DFT results

1. La4N2O3 [Pnnm]: DFT (PBE) effective mass of electrons 0.70 m_e
2. GaP (gallium(III) phosphide) [R-3m]: DFT (PBEsol) cell volume per atom 20.2 Å³ per atom; vs observed: GaP (F-43m): volume 20.24 Å³/atom (diffraction)
3. magnesium zinc oxide MgZn3O4 [P3m1], -1% biaxial strain parallel to (0001): DFT-LDA mh* (harmonic average over directions) 0.624 m_e, energy difference ΔE with respect to the unstrained lattice 1.630 meV per atom, direction-averaged in-plane stress σip (positive for tension) -2.315 GPa
4. Cu-Ni-Sn compound Cu2NiSn [F-43m], P = 15 GPa: DFT (PBE) computed Eg 0.00 eV
5. Bi2HgSi [P3m1]: DFT-LDA density of states N(E) averaged over approximately EF ± 0.2 eV 0.508 states/eV per atom, Fermi velocity averaged over the Fermi surface 4.602 10⁵ m/s
6. Ni-Co-Pt compound NiCoPt2 [Cmmm], +1% biaxial strain parallel to (010): DFT (PBEsol) distance from nickel to the furthest atom in its first coordination sphere 2.699 angstrom, ε⊥ (normal to the (010) plane) -1.177 %
7. GeTe, sheet, -1% biaxial strain in its plane: DFT (PBEsol) wavenumber of the lowest-lying optical phonon at the Brillouin zone centre (negative if imaginary) 45.07 1/cm
8. MoSSe3Sn [P3m1]: rVV10 formation energy from the elements -0.27 eV/atom
9. Au-Pd-Sn compound Au5PdSn6 [P-3m1]: DFT (PBEsol) mass per unit volume 11.36 g cm⁻³, avg. NN distance rNN 2.792 angstrom, lattice parameter a 4.269 angstrom, length of lattice vector c 16.71 angstrom, average nearest-neighbor distance at the 8-coordinate Pd site 2.759 angstrom
10. GeF2 [Pnma]: PET-OMAD-S (machine-learned potential) cell volume per atom 15.2 Å³ per atom; vs observed: GeF2 (P212121): volume 16.73 Å³/atom (diffraction)
11. hafnium tungsten vanadium oxide Hf2WVO8 [Cmmm]: r2SCAN meta-GGA formation energy from the elements -3.03 eV/atom
12. clausthalite (lead(II) selenide), initially in the B1 phase: HSEsol computed Eg 0.67 eV; vs observed: band gap 0.27 eV (approximate)
13. copper nickel selenide CuNiSe2 [P3m1]: DFT (PBEsol) cell volume per atom 19.3 Å³ per atom
14. BaNbO6PbSr [Pmmm]: MACE-MPA-0 (machine-learned potential) (remark: without LO-TO splitting) highest optical phonon frequency at Γ 668 1/cm
15. Co-Sn compound CoSn [Pm-3m]: DFT-LDA elastic constant C12 142.3 GPa, elastic constant C44 31.92 GPa, largest local magnetic moment (spin contribution) 0.445 μ_B, ν_VRH 0.421, polycrystalline longitudinal sound velocity 4.334 km s⁻¹, polycrystalline shear wave velocity 1.600 km s⁻¹
16. B2NP [P-3m1], P = 1 GPa: rVV10 volumetric strain -2.177 %
17. rock-salt zirconium mononitride [Fm-3m]: DFT-LDA formation energy from the elements -2.19 eV/atom; vs observed: formation enthalpy -87 kcal/mol (298 K)
18. Sr2HfZrO6 [P4/mbm]: DFT (PBE) effective mass of electrons 0.67 m_e
19. rhombohedral BaTiO3 [R3m]: r2SCAN meta-GGA (remark: without LO-TO splitting) highest optical phonon frequency at Γ 541 1/cm; vs observed: highest zone-centre phonon 522 cm⁻¹ (single crystal, Raman scattering)
20. indium gallium nitride InGaN2 [Cm]: PET-OMAD-S (machine-learned potential) compression modulus 151 GPa
21. GeO8Si2Zr [C2/m], +2.4% biaxial strain in (001), no Poisson relaxation: DFT (PBE) mh* (harmonic average over directions) 1.591 m_e
22. alpha-PbO [P4/nmm]: vdW-DF-cx cell volume per atom 20.4 Å³ per atom; vs observed: volume 19.83 Å³/atom (295 K, diffraction)
23. B2GaInN4 [P3m1]: DFT (PBEsol) cell volume per atom 9.4 Å³ per atom
24. rock-salt aluminum antimonide [Fm-3m]: DFT (PBEsol) cell volume per atom 23.1 Å³ per atom; vs observed: AlSb (F-43m): volume 28.86 Å³/atom (diffraction)
25. B2 AgSc [Pm-3m]: PET-MAD-S 1.6 (machine-learned potential) cell volume per atom 20.0 Å³ per atom; vs observed: volume 19.86 Å³/atom (diffraction)
26. molybdenum tin selenide Mo3SnSe8 [Pmm2]: DFT (PBE) computed Eg 0.00 eV
27. L10 NiZn, +1% biaxial strain parallel to (001): DFT (PBE) density of states N(E) averaged over approximately EF ± 0.2 eV 0.314 states/eV per atom, Fermi velocity averaged over the Fermi surface 7.139 10⁵ m/s, energy difference ΔE with respect to the unstrained lattice 0.588 meV per atom, direction-averaged in-plane stress σip (positive for tension) 0.809 GPa
28. NbH (niobium monohydride) [I4/mmm], +0.75% biaxial strain parallel to (001): r2SCAN meta-GGA lattice parameter a 3.232 angstrom, length of lattice vector c 3.886 angstrom, mass per unit volume 7.685 g cm⁻³, avg. NN distance rNN 1.943 angstrom, smallest first-neighbour distance of hydrogen 1.943 angstrom, distance from hydrogen to the furthest atom in its first coordination sphere 1.943 angstrom; vs observed: unstrained NbH (phase not stated): density 7.6 g/cm³
29. Ge2SSe, two-dimensional structure, both in-plane lattice constants changed by -1.2%: revTPSS (remark: doubtful) effective mass of electrons 0.26 m_e
30. magnesium zirconium hydride MgZrH6 [R-3m]: PET-OMAD-S (machine-learned potential) compression modulus 95 GPa
31. AuGeN [P63mc]: DFT (PBE) formation energy from the elements 0.36 eV/atom
32. gold copper indium antimonide Au2CuInSb [P3m1]: PW91 density of states N(E) averaged over approximately EF ± 0.2 eV 0.353 states/eV per atom